Calculated properties

InCdGeAs₃ (Cm, No. 8) / r2SCAN+rVV10 / net spin moment: 0.00 μB/atom
Ca₅Sn₂ intermetallic (Cccm, No. 66) / DFT-r2SCAN / enthalpy of formation: -0.61 eV/atom
Bi₂TeS₂ (R3m, No. 160) / vdW-DF3-opt2 / V/N: 28.5 A^3/atom
CaB₂C₆ (Amm2, No. 38) / an optimally tuned hybrid / theoretical E_g: 0.95 eV
tetradymite-type Sb₂Te₂Se, start: HSE06 / G0W0 from HSE06 / minimum direct G0W0 band gap (HSE06 starting point): 0.44 eV / E_g^dir − E_g (HSE06+G0W0): 0.00 eV [expt.: band gap 0.34 eV (296 K, optical transmission)]
barium tin oxide Ba₃SnO₄ (Pnma, No. 62) / DFT-HSE06 / theoretical minimum direct energy gap: 3.70 eV / theoretical SOC-corrected band gap: 3.55 eV
Ti2AlO (P63/mmc), (10-10) surface, slab: large / RPBE / E_ads(F) from RPBE: -1.675 eV
ThMn2Si2 (I4/mmm), (102) surface / DFT-r2SCAN / vacuum work function: 3.60 eV
Y₅Sn₃ intermetallic (P6₃/mcm, No. 193) / r2SCAN+rVV10 / crystallographic density D_x: 5.87 g/cm³ / decomposition energy (negative if stable): -85 meV/atom / cohesive energy (E_coh): 4.91 eV/atom / DOS at E_F: 0.51 per eV per atom
Al₂MgGeN₄ (I4̄2m, No. 121), Nᵢ / the study of a defect (r2SCAN, against HSE06's band edges) / ΔE_f of the defect at midgap under optimal growth conditions for its formation: 5.31 eV / midgap interstitial formation energy E_form relative to the elemental phase: 4.28 eV
copper zinc indium sulfide CuZn₂InS₄ (Pmn2₁, No. 31) / DFT-r2SCAN / V/N: 20.4 A^3/atom
strontium copper oxide Sr₂Cu₃O₅ (Cmmm, No. 65), (111) face / BEEF-vdW, on RPBE's structures / adsorption energy ΔE_O calculated with the BEEF-vdW functional: 1.58 eV / adsorption energy ΔE_ads of OH calculated with the BEEF-vdW functional: -0.28 eV / ΔE_O* − ΔE_OH* (BEEF-vdW): 1.86 eV